A sheet of TiS2I2 was studied in HSE06 hybrid DFT, where its theoretical widest gap in the density of states around E_F equals 1.778 eV and its theoretical ε(lowest unoccupied) − ε(highest occupied) equals 1.778 eV.

Within r2SCAN meta-GGA, Ba substituting for Y in M-YTaO4 (space group C2/c) (1 in 4) is found to have a theoretical widest gap in the density of states around E_F of 3.646 eV and a theoretical ε(lowest unoccupied) − ε(highest occupied) of 0.433 eV. Experiment gives undoped YTaO4 (C2/c) an optical gap of 5.0 eV (single crystal, absorption edge from Tauc plots of polarized transmittance).

monoclinic KH3Cu2S2O10 (space group C2/m) was studied in DSH (remark: doubtful), where its theoretical widest gap in the density of states around E_F equals 8.351 eV.

Within HSE06+D3(BJ), a neutral O interstitial in monoclinic Ga4In4Se7Te (space group Pm) (32-atom cell) is found to have a theoretical widest gap in the density of states around E_F of 1.379 eV and a theoretical ε(lowest unoccupied) − ε(highest occupied) of 1.379 eV.

Within r2SCAN meta-GGA, P at the Bi position in rhombohedral Bi2Au3Rb2Fr (space group R-3m) (1 in 8) is found to have a theoretical widest gap in the density of states around E_F of 1.191 eV and a theoretical ε(lowest unoccupied) − ε(highest occupied) of 1.191 eV.

A neutral O vacancy (next to 1 Mg, 1 Sn and 2 Zn) in MgSnZn2O4 (space group Pmm2) (32-atom cell) was studied in HSE06+D3(BJ), where its theoretical widest gap in the density of states around E_F equals 1.833 eV and its theoretical ε(lowest unoccupied) − ε(highest occupied) equals 1.833 eV.

Pt at the In position in thortveitite-type In2Ge2O7 (space group C2/m) (1 in 6) was studied in HSEsol, where its theoretical widest gap in the density of states around E_F equals 2.145 eV, its theoretical ε(lowest unoccupied) − ε(highest occupied) equals 2.145 eV, its total magnetic moment per cell equals 1 μ_B and its maximum spin magnetic moment on a single atom equals 0.571 μ_B. In experiments on undoped In2Ge2O7 (C2/m), the band gap is 4.43 eV.

Within DD-r2SCANH, a neutral vacancy on the Te sublattice (next to 1 Cd and 3 Mg) in rhombohedral Cd3MgSTe3 (space group R3m) (32-atom cell) is found to have a theoretical widest gap in the density of states around E_F of 1.694 eV and a theoretical ε(lowest unoccupied) − ε(highest occupied) of 1.694 eV.

Within HSE06 hybrid DFT, a neutral vacancy on the K sublattice in tetragonal AgKF4 (space group I4/mcm) (24-atom cell) is found to have a theoretical widest gap in the density of states around E_F of 3.228 eV, a theoretical ε(lowest unoccupied) − ε(highest occupied) of 0.000 eV, a total magnetic moment per cell of 1 μ_B and a maximum spin magnetic moment on a single atom of 0.111 μ_B.

Within HSE06 hybrid DFT, a neutral vacancy on the Mo sublattice (next to 1 S and 5 Se) in a sheet of Mo3S2Se4 (27-atom cell) is found to have a theoretical widest gap in the density of states around E_F of 0.603 eV and a theoretical ε(lowest unoccupied) − ε(highest occupied) of 0.603 eV.

monoclinic Al6P3As2Sb (space group Cm) was studied in r2SCAN meta-GGA, where its theoretical widest gap in the density of states around E_F equals 1.157 eV and its theoretical ε(lowest unoccupied) − ε(highest occupied) equals 1.157 eV.

Sc at the Ca position (8-fold site) in orthorhombic Ca3C3Cl2 (space group Cmcm) (1 in 12) was studied in GW (G₀W₀@r2SCAN) (remark: doubtful), where its theoretical widest gap in the density of states around E_F equals 1.247 eV.

A neutral vacancy on the Al sublattice (site 2 of 4) in tetragonal ordered Ga0.125Al0.875P (space group P-42m) (64-atom cell) was studied in HISS (remark: doubtful), where its theoretical widest gap in the density of states around E_F equals 1.333 eV.

Within HSE06 hybrid DFT, orthorhombic TaLaO4 (space group Cmc21) is found to have a theoretical widest gap in the density of states around E_F of 5.045 eV and a theoretical ε(lowest unoccupied) − ε(highest occupied) of 5.045 eV.

Within HISS, Hf at the Nb position (6-fold site) in orthorhombic Nb2Ba2O7 (space group Cmc21) (1 in 8) (remark: doubtful) is found to have a theoretical widest gap in the density of states around E_F of 2.658 eV.

tetragonal SnZnCu2S4 (space group I-4) was studied in HSE06 hybrid DFT, where its theoretical widest gap in the density of states around E_F equals 1.358 eV and its theoretical ε(lowest unoccupied) − ε(highest occupied) equals 1.358 eV.

Se substituting for F in Cs2RbGaF6 (space group Fm-3m) (1 in 18) was studied in r2SCAN+D4, where its theoretical widest gap in the density of states around E_F equals 4.099 eV and its theoretical ε(lowest unoccupied) − ε(highest occupied) equals 0.000 eV.

Within HSE06 hybrid DFT, Sr2ScNbO6 (space group C2/m) is found to have a theoretical widest gap in the density of states around E_F of 4.512 eV and a theoretical ε(lowest unoccupied) − ε(highest occupied) of 4.512 eV.

Within HSE06 hybrid DFT, a neutral In self-interstitial in tetragonal AlGaIn2As4 (space group I-42m) (40-atom cell) is found to have a theoretical widest gap in the density of states around E_F of 1.125 eV and a theoretical ε(lowest unoccupied) − ε(highest occupied) of 0.000 eV.

Within CAM-B3LYP, trigonal Bi4Sb2SeTe8 (space group P3m1) is found to have a theoretical widest gap in the density of states around E_F of 2.659 eV and a theoretical ε(lowest unoccupied) − ε(highest occupied) of 2.659 eV.

Ru at the Ga position in rhombohedral perovskite GaLaO3 (1 in 8) was studied in r2SCAN+D3(BJ) (remark: doubtful: the run may have ended in a false, metastable or unconverged electronic or spin state), where its theoretical widest gap in the density of states around E_F equals 2.289 eV and its theoretical ε(lowest unoccupied) − ε(highest occupied) equals 0.000 eV. Measurements on undoped GaLaO3 (orthorhombic perovskite, Pnma) find a band gap of 4.4 eV.

Rh at the Zn position in cubic spinel Ga2ZnO4 (25% Rh) was studied in DFT (PBEsol) (remark: doubtful), where its theoretical widest gap in the density of states around E_F equals 0.709 eV.

Within AM05, Se substituting for C (site 5 of 5) in SiC (space group P3m1) (1 in 20) is found to have a theoretical widest gap in the density of states around E_F of 0.307 eV and a theoretical ε(lowest unoccupied) − ε(highest occupied) of 0.307 eV. In experiments on undoped SiC (4H, P63mc), the band gap is 3.3 eV (approximate).

Be at the Zn position (site 2 of 3) in 6H-ZnS (space group P63mc) (1 in 18) was studied in DSH, where its theoretical widest gap in the density of states around E_F equals 4.063 eV and its theoretical ε(lowest unoccupied) − ε(highest occupied) equals 4.063 eV. Experiment gives undoped ZnS (6H, P63mc) a band gap of 3.84 eV.